{"compound": "Cu6InO8Cl", "space_group": "Fm-3m", "system": "neutral O vacancy, 32-atom cell, from the pure elements", "method": "r2SCAN", "E_form [eV]": 2.41}
{"compound": "Ti3Ir2RhIn3", "space_group": "P-62m", "method": "r2SCAN", "ΔHf [eV/atom]": -0.60}
{"compound": "rhombohedral Pd3Au2In2Sn", "space_group": "R3m", "system": "(11-20) facet, 11.1 Å film", "method": "GAM", "calculated bandgap energy [eV]": 0.00}
{"compound": "rhombohedral Cr2Pd2C", "space_group": "R-3m", "system": "(10-11) facet, 7.2 Å film", "method": "PBEsol", "remark": "doubtful", "DOS near EF (about ±0.2 eV) [states/eV per atom]": 1.003, "spin polarization near the Fermi level [%]": 12.41, "largest local spin magnetic moment μ_spin [Bohr magnetons]": 1.666}
{"compound": "D019 WIr3", "method": "r2SCAN", "DOS near EF (about ±0.4 eV) [states/eV per atom]": 0.545}
{"compound": "tetragonal ordered Cd0.2Mg0.8O", "space_group": "I-4", "method": "HSE06+BSE", "optical reflectivity at a wavelength of 589 nm [%]": 9.720, "refractive index at 589 nm": 1.906}
{"compound": "tetragonal Ti4CuGa5", "space_group": "P4/m", "system": "(110) facet, 4.4 Å film", "method": "r2SCAN", "DOS near EF (about ±0.2 eV) [states/eV per atom]": 1.097}
{"compound": "monoclinic Ge3SiC", "space_group": "Cm", "method": "r2SCAN", "length of lattice vector a [Å]": 12.03, "lattice parameter b [Å]": 3.670, "unit-cell edge length c [Å]": 9.007}
{"compound": "AlB2-type manganese diboride", "method": "vdW-DF2", "DOS near EF (about ±0.4 eV) [states/eV per atom]": 0.306, "largest local spin magnetic moment μ_spin [Bohr magnetons]": 2.328, "lab value": "ordered moment 2.6 μB (for Mn, by neutron diffraction)"}
{"compound": "tetragonal Ta3Mo2Fe", "space_group": "P4/mmm", "system": "(110) facet, 6.7 Å film", "method": "r2SCAN", "remark": "doubtful", "largest local spin magnetic moment μ_spin [Bohr magnetons]": 2.548}
{"compound": "triclinic Te2As2S", "space_group": "P-1", "system": "atomically thin sheet, 1 layer", "method": "r2SCAN+D3(BJ)", "VBM depth below vacuum [eV]": 5.28}
{"compound": "monoclinic Mg3Y4Ru2", "space_group": "P2/m", "method": "r2SCAN", "ΔHf [eV/atom]": -0.22}
{"compound": "tetragonal MgY2AlN", "space_group": "P4/mmm", "system": "C replacing N, 1 in 8", "method": "r2SCAN", "ΔE_sub [eV]": 2.66}
{"compound": "tetragonal Mg4RhNi", "space_group": "P4/mmm", "system": "(110) facet, 6.6 Å film", "method": "TM", "work function φ [eV]": 3.98}
{"compound": "tetragonal YTi2S4I", "space_group": "P4/mmm", "system": "(101) facet, 4.1 Å film", "method": "PET-OMAD-S (machine-learned potential)", "γ_surf [J m-2]": 0.34}
{"compound": "orthorhombic Au4In5Sn3", "space_group": "Fmm2", "system": "neutral In vacancy (site 1 of 3), 24-atom cell, from the pure elements", "method": "LDA", "remark": "doubtful: it includes the strain energy of another functional's geometry", "E_form [eV]": 1.24}
{"compound": "hexagonal Zr2N2Te", "space_group": "P63/mmc", "method": "PET-OMAD-S (machine-learned potential)", "remark": "without LO-TO splitting", "highest-frequency Γ mode without LO–TO splitting [cm^-1]": 569}
{"compound": "WMo3P6As2", "space_group": "Cm", "system": "neutral Mo-on-P antisite (site 3 of 6), 36-atom cell", "method": "r2SCAN", "DOS near EF (about ±0.4 eV) [states/eV per atom]": 0.237}
{"compound": "tetragonal MoFeRhNi", "space_group": "I-4m2", "system": "(100) facet, 5.5 Å film", "method": "PBEsol", "work function φ [eV]": 4.69}
{"compound": "orthorhombic MgScPt", "space_group": "Pnma", "method": "HSE06", "calculated bandgap energy [eV]": 0.00}
{"compound": "Fe6CoNi", "space_group": "R-3m", "system": "neutral Ni-on-Fe antisite (next to 3 Co, 4 Fe and 1 Ni), 32-atom cell", "method": "r2SCAN", "mean radial displacement of the defect's first coordination shell (positive outward) [Å]": -0.003, "largest displacement magnitude among host-lattice atoms [Å]": 0.029}
{"compound": "monoclinic Sr2Ga2Al", "space_group": "C2/m", "system": "(010) facet, 9.2 Å film", "method": "SOGGA", "DOS near EF (about ±0.2 eV) [states/eV per atom]": 0.704}
{"compound": "orthorhombic Ba2Ga3Sn", "space_group": "Pmm2", "method": "r2SCAN", "length of lattice vector a [Å]": 4.504, "lattice parameter b [Å]": 5.174, "unit-cell edge length c [Å]": 7.822}
{"compound": "Ir3Rh5", "space_group": "Pmm2", "system": "neutral Rh vacancy (site 2 of 4), 32-atom cell, Rh-rich", "method": "PBEsol", "E_form [eV]": 2.03}
{"compound": "δ′-niobium nitride", "space_group": "P63/mmc", "system": "Y replacing Nb, 1 in 18", "method": "PBEsol", "DOS near EF (about ±0.4 eV) [states/eV per atom]": 0.269}
{"compound": "hexagonal Mg14YSn", "space_group": "P-6m2", "system": "neutral Mg vacancy (next to 10 Mg and 2 Y), 32-atom cell", "method": "rMS-RPBEl", "DOS near EF (about ±0.4 eV) [states/eV per atom]": 0.520}
{"compound": "orthorhombic Sn4Sb3Te", "space_group": "Cmmm", "system": "Se replacing Te, 1 in 4", "method": "r2SCAN+SOC", "remark": "doubtful: it includes the strain energy of another functional's geometry", "ΔE_sub [eV]": -0.20}
{"compound": "monoclinic ordered Sn0.5Si0.3Ge0.2", "space_group": "Cm", "method": "AM05", "remark": "doubtful: it includes the strain energy of another functional's geometry", "enthalpy of mixing ΔH_mix from the Cm end members SnGe and SnSi [meV atom⁻¹]": 9.116}
{"compound": "monoclinic Sr2ScSbO6", "system": "(010) facet, 5.7 Å film", "method": "WC", "remark": "doubtful: it includes the strain energy of another functional's geometry", "γ_surf [J m-2]": 1.33}
{"compound": "MgSnP", "system": "slab model of the (100) surface, about 9 Å thick (on the ordered crystal's own axes), with In for the outermost Mg", "method": "PBEsol", "average distance from each atom to its closest neighbor [Å]": 2.549, "thickness d from the bottommost to the topmost atom [Å]": 7.159, "distance from a substituted site to the nearest host atom in the film [Å]": 2.623}
{"compound": "monoclinic LiSbS", "space_group": "P21/m", "system": "(100) facet, 8.8 Å film", "method": "PBEsol", "electron affinity [eV]": 4.02}
{"compound": "tetragonal Ta3W2Ru", "space_group": "P4/mmm", "system": "(110) facet, 6.8 Å film", "method": "HSEsol", "DOS near EF (about ±0.2 eV) [states/eV per atom]": 0.699}